crystal & space group & system & functional & atomic volume [Å3/atom] & measured \\
\hline
fcc iridium & - & at 10 gigapascals & MEAM (force field) & 13.8 & Ir (Fm-3m) at ambient pressure: volume = 14.15 Å³/atom (diffraction) \\
YAlTaNbO8 & P2, #3 & - & DFT (PBEsol) & 11.4 & - \\